Calculated properties

Experiment gives BaCrO4 (Pnma) a band gap of 2.63 eV (powder, UV-visible diffuse reflectance). At the GW (G₀W₀@r2SCAN) level, barium chromate(VI) (space group I4_1/amd, no. 141) shows a computed smallest direct gap of 5.298 eV.
According to HSE06 hybrid DFT, a (100) slab of InGa4Sb5 (space group I-4, no. 82) (14.7 Å thin film) has a computed smallest direct gap of 1.230 eV.
At the WC level, MgHgS2 (space group Cm, no. 8) shows a computed smallest direct gap of 1.469 eV.
According to HSE06 hybrid DFT, a (010) slab of CsLiCdO2 (space group P-1, no. 2) (5.6 Å thin film) has a computed smallest direct gap of 2.621 eV.
According to HSE06 hybrid DFT, a (10-10) slab of InGeBr3 (space group R-3, no. 148) (8.4 Å thin film) has a computed smallest direct gap of 3.035 eV.
According to rev-vdW-DF2, a (100) slab of GaAlSb2 (space group Pmn2_1, no. 31) (4.3 Å thin film) has a computed smallest direct gap of 1.412 eV.
According to MS1, a (100) slab of PbSn4S5 (space group I4, no. 79) (18.3 Å thin film) has a computed smallest direct gap of 1.270 eV.
According to HSE06 hybrid DFT, the (100) surface of RbLi2F3 (space group I4/mmm) (5.8 Å film) has a computed smallest direct gap of 7.429 eV.
At the HISS level, a (11-20) slab of Ga2Al2BAs5 (space group R3m, no. 160) (7.8 Å thin film) shows a computed smallest direct gap of 2.030 eV.
According to GGA-PBEsol, trigonal Na3InCl6 (space group P-31c) has a computed smallest direct gap of 3.937 eV.
According to HISS, MgY2Te4 (space group C2/m, no. 12) has a computed smallest direct gap of 2.057 eV.
According to HSE06 hybrid DFT, a (10-10) slab of Pb4Cd2Se5Te (space group P-3m1, no. 164) (11.0 Å thin film) has a computed smallest direct gap of 1.401 eV.
At the HSE06 hybrid DFT level, a (11-20) slab of LiSrP (space group P6_3/mmc, no. 194) (8.7 Å thin film) shows a computed smallest direct gap of 1.544 eV.
According to HSEsol, a (010) slab of Cu2HgSiSeTe3 (space group Cm, no. 8) (8.5 Å thin film) (remark: doubtful: the cells may differ in a second way, such as a distortion that only some of them made, so their differences needn't come from the stated change) has a computed smallest direct gap of 1.787 eV.
At the HSE06 hybrid DFT level, a (010) slab of KBa2BiO5 (space group Immm, no. 71) (12.9 Å thin film) shows a computed smallest direct gap of 2.548 eV.
According to rev-vdW-DF2, InGaSSe (space group Cm) has a computed smallest direct gap of 1.362 eV.
According to HSE06 hybrid DFT, a (110) slab of half-Heusler ScNiBi (space group F-43m, no. 216) (8.7 Å thin film) has a computed smallest direct gap of 0.409 eV.
According to HSE06 hybrid DFT, a (010) slab of RbInP (space group C2/m, no. 12) (6.2 Å thin film) has a computed smallest direct gap of 0.911 eV.
According to mBEEF, a (11-20) slab of Li6AsSb (space group P-6m2, no. 187) (4.5 Å thin film) has a computed smallest direct gap of 1.353 eV.
According to r2SCAN+D3(BJ)+SOC, InSiTe3 (space group C2/m) has a computed smallest direct gap of 0.922 eV.
At the r2SCAN+D4 level, a (11-20) slab of InSiO3 (space group P-31m, no. 162) (9.5 Å thin film) shows a computed smallest direct gap of 2.996 eV.
When GeO2 (rutile, P42/mnm) is measured, the band gap is 4.6 eV (single crystal, spectroscopic ellipsometry). According to HSE06 hybrid DFT, germanium(IV) oxide (space group Pnma, no. 62) has a computed smallest direct gap of 5.107 eV.
Experiment gives bulk YTaO4 (C2/c) a band gap of 5.0 eV (transmittance). At the HSEsol level, a (110) slab of M-type yttrium orthotantalate (14.2 Å thin film) shows a computed smallest direct gap of 5.350 eV.
At the GGA-PBEsol level, YScIn2N4 (space group I-4m2, no. 119) shows a computed smallest direct gap of 1.301 eV.
At the GW (G₀W₀@r2SCAN) level, a sheet of Sb4S2SeTe3 (space group Cm) (1 layer) shows a computed smallest direct gap of 1.579 eV.
At the vdW-DF-cx level, a (010) slab of Bi2InO4F (space group C2/m, no. 12) (3.4 Å thin film) shows a computed smallest direct gap of 3.575 eV.
At the rVV10 level, a sheet of SbSeCl (space group P6_3mc, no. 186) (thickness of 3 layers) (remark: doubtful: the gap is so narrow that the bands may be crossed or inverted) shows a computed smallest direct gap of 0.289 eV.
At the DFT-LDA level, a sheet of InGaS2 (space group Cm, no. 8) (thickness of 3 layers) shows a computed smallest direct gap of 1.890 eV.
At the AM05 level, the (010) surface of Ga3NPAs (space group Imm2) (5.5 Å film) (remark: doubtful: the gap is so narrow that the bands may be crossed or inverted) shows a computed smallest direct gap of 0.106 eV.
Measurements on bulk In2O3 (bixbyite, Ia-3) find a band gap of 2.9 eV (direct). According to HSE06 hybrid DFT, a (11-20) slab of diindium trioxide (space group R-3, no. 148) (8.3 Å thin film) has a computed smallest direct gap of 2.446 eV.
According to HSE06 hybrid DFT, a (100) slab of Cs2CuAuCl6 (space group I4/mmm, no. 139) (10.7 Å thin film) has a computed smallest direct gap of 1.674 eV.
In experiments on OsP4 (h, triclinic, P-1), the band gap is 0.6 eV (powder, 450 to 500 K, thermal gap, twice the resistivity activation energy, resistivity vs temperature). According to HISS, alpha-OsP4 (space group P21/c) has a computed smallest direct gap of 2.111 eV.